First-principles data

platinum nickel silicide PtNiSi2 (space group #31), +3% uniaxial strain along [010], other dimensions held by PBEsol → mean density of states in a window of roughly ±0.2 eV centred on EF 0.281 states/eV per atom, uniaxial stress (tension positive) 7.812 GPa
TiNb2TaSi4 (space group Pmm2), +2% uniaxial strain along [100] by PBEsol → mean density of states in a window of roughly ±0.2 eV centred on EF 0.480 states/eV per atom, strain energy Es 0.808 meV per atom, uniaxial stress (tension positive) 0.046 GPa
Si2CGe (space group #160), -0.8% biaxial strain in the (0001) plane by PBE → mean density of states in a window of roughly ±0.2 eV centred on EF 0.221 states/eV per atom, average in-plane stress (tensile positive) -0.309 GPa
tin silicide SnSi3 (space group #51), +4.5% uniaxial strain along [010] by WC (remark: doubtful: the k-mesh, or the interpolation on it, may be too coarse) → mean density of states in a window of roughly ±0.2 eV centred on EF 0.162 states/eV per atom
Mo by PBEsol → mean density of states in a window of roughly ±0.2 eV centred on EF 0.626 states/eV per atom, Fermi-surface average of vF 7.923 10⁵ m/s, Hill shear modulus 125.1 GPa, Young's modulus E in the Hill approximation 326.4 GPa, c11 488.0 GPa, c12 173.1 GPa; vs experiment: shear modulus = 120 GPa (polycrystal, arc-cast), Young's modulus = 324 GPa (bcc), C11 = 463.7 GPa (single crystal, 273 K), C12 = 173 GPa (bcc)
Co-Ru compound CoRu2 (space group #225), on the lattice of CoCu2 by optB88-vdW → mean density of states in a window of roughly ±0.2 eV centred on EF 1.536 states/eV per atom, Fermi-surface average of vF 3.206 10⁵ m/s, spin polarization near the Fermi level -15.21 %, maximum site-projected spin moment 0.783 μB
barium yttrium arsenide BaYAs (space group #139), -1% biaxial strain in the (110) plane by AM05 → mean density of states in a window of roughly ±0.2 eV centred on EF 0.966 states/eV per atom, strain energy Es 2.488 meV per atom, average in-plane stress (tensile positive) -1.522 GPa
antiperovskite MnFe3N by PBEsol (remark: doubtful) → mean density of states in a window of roughly ±0.2 eV centred on EF 1.279 states/eV per atom
Si2GeSn (space group #187), -1.2% biaxial strain in the (0001) plane by PBEsol → mean density of states in a window of roughly ±0.2 eV centred on EF 0.142 states/eV per atom, strain energy Es 3.634 meV per atom, average in-plane stress (tensile positive) -1.953 GPa
B2 TiPt (space group Pm-3m) by AM05+SOC → mean density of states in a window of roughly ±0.2 eV centred on EF 1.370 states/eV per atom, Fermi-surface average of vF 3.777 10⁵ m/s
bcc Na by AM05 → mean density of states in a window of roughly ±0.2 eV centred on EF 0.440 states/eV per atom, Fermi-surface average of vF 11.13 10⁵ m/s, Hill shear modulus 4.54 GPa, Young's modulus E in the Hill approximation 11.76 GPa, c11 12.68 GPa, c12 7.98 GPa; vs experiment: shear modulus = 2.52 GPa (bcc), Young's modulus = 6.8 GPa (bcc, 298 K), C11 = 7.69 GPa (single crystal, 300 K), C12 = 6.3 GPa (cubic, single crystal, 298 K, adiabatic)
CdCoSe2 (space group R3m) by LDA → mean density of states in a window of roughly ±0.2 eV centred on EF 0.791 states/eV per atom, Fermi-surface average of vF 2.707 10⁵ m/s, spin polarization near the Fermi level -21.96 %, maximum site-projected spin moment 1.373 μB
Co-Cu compound Co3Cu2 (space group #156) by PBEsol → mean density of states in a window of roughly ±0.2 eV centred on EF 0.844 states/eV per atom, spin polarization near the Fermi level -59.42 %, maximum site-projected spin moment 1.607 μB
ZrW3TiC5 (space group R3m), at 12 GPa by optB88-vdW → mean density of states in a window of roughly ±0.2 eV centred on EF 0.430 states/eV per atom
Mo-Ga compound MoGa (space group #63) by LAK → mean density of states in a window of roughly ±0.2 eV centred on EF 0.709 states/eV per atom, Fermi-surface average of vF 3.975 10⁵ m/s
Ge4Si3C (space group #8), -3.6% biaxial strain in the (001) plane, other dimensions held by PBEsol → mean density of states in a window of roughly ±0.2 eV centred on EF 0.131 states/eV per atom, strain energy Es 36.29 meV per atom, average in-plane stress (tensile positive) -9.120 GPa
tantalum tungsten carbide Ta3W2C5 (space group #12) by MS2 → mean density of states in a window of roughly ±0.2 eV centred on EF 0.352 states/eV per atom
L10 NiCu by PBEsol (remark: doubtful: the average over energy may be far from the value at the Fermi level itself, and can even change the other way) → mean density of states in a window of roughly ±0.2 eV centred on EF 1.422 states/eV per atom
TiPbS2Se2 (space group #156), +1.5% biaxial strain in the (0001) plane by rev-vdW-DF2 → mean density of states in a window of roughly ±0.2 eV centred on EF 0.301 states/eV per atom
lanthanum titanium ruthenium oxide La2TiRuO6 (space group #123) by PBEsol → mean density of states in a window of roughly ±0.2 eV centred on EF 0.290 states/eV per atom, Hill shear modulus 46.77 GPa, Young's modulus E in the Hill approximation 130.4 GPa, c11 398.2 GPa, c12 115.8 GPa, c13 98.35 GPa
Nb-Co-Cu-Sn compound Nb2CoCuSn2 (space group #156), +4.5% uniaxial strain along [1-100] by r²SCAN → mean density of states in a window of roughly ±0.2 eV centred on EF 0.705 states/eV per atom
nickel selenide NiSe, sheet, +2% biaxial strain in its plane by PBE+SOC → mean density of states in a window of roughly ±0.2 eV centred on EF 1.181 states/eV per atom
As3Se2S (space group #164), at 10 GPa by PBE+D3(BJ) → mean density of states in a window of roughly ±0.2 eV centred on EF 0.455 states/eV per atom
Fe-Co-Pt-Ni compound FeCo3PtNi3 (space group #115), +1.6% uniaxial strain along [001] by PBE → mean density of states in a window of roughly ±0.2 eV centred on EF 1.014 states/eV per atom, spin polarization near the Fermi level -63.58 %, maximum site-projected spin moment 2.700 μB
Ru-Co compound RuCo3 (space group #36) by PBE → mean density of states in a window of roughly ±0.2 eV centred on EF 1.271 states/eV per atom, spin polarization near the Fermi level -6.61 %, maximum site-projected spin moment 1.404 μB
Ru-Mo compound RuMo4 (space group #139), at 4.5 GPa by PBE → mean density of states in a window of roughly ±0.2 eV centred on EF 0.860 states/eV per atom
Au-Bi compound AuBi3 (space group #123), at 4 GPa by r2SCAN+D3(BJ) → mean density of states in a window of roughly ±0.2 eV centred on EF 0.419 states/eV per atom, Fermi-surface average of vF 11.82 10⁵ m/s
TiHfSiGe (space group #47) by rev-vdW-DF2 → mean density of states in a window of roughly ±0.2 eV centred on EF 0.521 states/eV per atom
sodium gallium telluride NaGaTe2, sheet by PBE+D3 (remark: doubtful) → mean density of states in a window of roughly ±0.2 eV centred on EF 0.319 states/eV per atom
BaPd2CSe (space group #99) by PBEsol → mean density of states in a window of roughly ±0.2 eV centred on EF 0.363 states/eV per atom
Ge by AM05 → mean density of states in a window of roughly ±0.2 eV centred on EF 0.016 states/eV per atom
Sr2ZrRuO6 (space group I4/m), -4.5% biaxial strain in the (001) plane by LDA (remark: doubtful: the average over energy may be far from the value at the Fermi level itself, and can even change the other way) → mean density of states in a window of roughly ±0.2 eV centred on EF 0.397 states/eV per atom